Simulation summary

orthorhombic LaRh (Cmcm), based on the r2SCAN crystal structure | RPA | formation energy -0.61 eV/atom [experiment: formation enthalpy -113 kJ/mol (298 K, high temperature calorimetry)]
cubic Sn2Ta2O7 (Fd-3m), based on the r2SCAN crystal structure | DD-RSH-CAM with spin-orbit coupling | calculated least direct gap 2.58 eV
sulvanite Cu3VS4 (P-43m) | RPBE | lattice constant a 5.527 Å [experiment: a = 5.391 Å (sulvanite, X-ray diffraction)]
wurtzite GaN, based on the r2SCAN crystal structure | evGW0 | calculated band gap 3.64 eV [experiment: band gap 3.4 eV (hexagonal)]
cubic Pd2MnSn (Fm-3m) | DFT-HSE06 | spin moment of Mn 4.42 μB [experiment: ordered moment 4.2 μB (for Mn)]
A15 Zr3Au | RPBE | volume 21.5 Å³/atom [experiment: volume 20.64 Å³/atom (diffraction)]
monoclinic NbF5 (C2/m) | r²SCAN0 | lattice constant a 9.606 Å | lattice constant b 14.416 Å | lattice constant c 5.026 Å | cell angle β 97.44 degrees [experiment: a = 9.486, b = 14.297, c = 4.989 Å (single crystal, 100 K, single-crystal XRD, on the paper's own axes)]
zinc-blende GaSb | r²SCAN+rVV10, harmonic | highest phonon at Γ with LO-TO splitting 235 cm⁻¹ | TO phonon at Γ 227 cm⁻¹ [experiment: zone-centre LO phonon 241 cm⁻¹ (zincblende, 4 K), zone-centre TO phonon 223.6 cm⁻¹ (cubic, 298 K, Raman scattering)]
Ba2B10O17 (P-1) | revPBE (remark: it relaxed far from the starting structure) | volume 11.7 Å³/atom [experiment: volume 10.64 Å³/atom (296 K, diffraction)]
ThRh3 (Pm-3m) | r²SCAN+rVV10 | lattice constant a 4.086 Å [experiment: a = 4.139 Å (diffraction)]
iseite (Mn2Mo3O8) | B3LYP | calculated band gap 2.87 eV
monoclinic KLuW2O8 (C2/c) | rev-vdW-DF2 | lattice constant a 10.664 Å | lattice constant b 10.276 Å | lattice constant c 7.495 Å | cell angle β 130.81 degrees [experiment: a = 10.576, b = 10.214, c = 7.487 Å (single crystal, single-crystal X-ray diffraction, on the paper's own axes)]